1. ordered Ga0.25Al0.75N (space group P-4m2, tetragonal): HSE06@PBE calculated minimum direct energy gap 4.625 eV [experiment: Ga0.25Al0.75N (alloy, P63mc): band gap = 5.2 eV (film, doped, 295 K, photoluminescence)]
2. CaH2O2 (space group P-3m1, trigonal), +0.75% biaxial strain in the (0001) plane: GW (G0W0 from LDA) calculated minimum direct energy gap 6.899 eV